NdCoAsO (P4/nmm): calculated and measured properties

Bulk modulus: calculated: DFT-r2SCAN 104 GPa | expt.: 111.2 GPa (powder, 300 K, synchrotron XRD in a diamond anvil cell to 23.6 GPa)
Lattice constant c: calculated: DFT-PBEsol 8.162 Å | expt.: 8.312 Å (tetragonal ZrCuSiAs type, 30 K, powder neutron diffraction)
Lattice constant a: calculated: DFT-PBEsol 3.889 Å | expt.: 3.982 Å (tetragonal ZrCuSiAs type, 30 K, powder neutron diffraction); 3.965 Å (polycrystal, X-ray diffraction)
Band gap: calculated: DFT-HSE06 0.00 eV; DFT-r2SCAN 0.00 eV; PBEsol+U 0.00 eV; PBEsol+SOC 0.00 eV; v2-sregTM 0.00 eV; DFT-PBEsol 0.00 eV | expt.: 0 eV (metallic, no gap)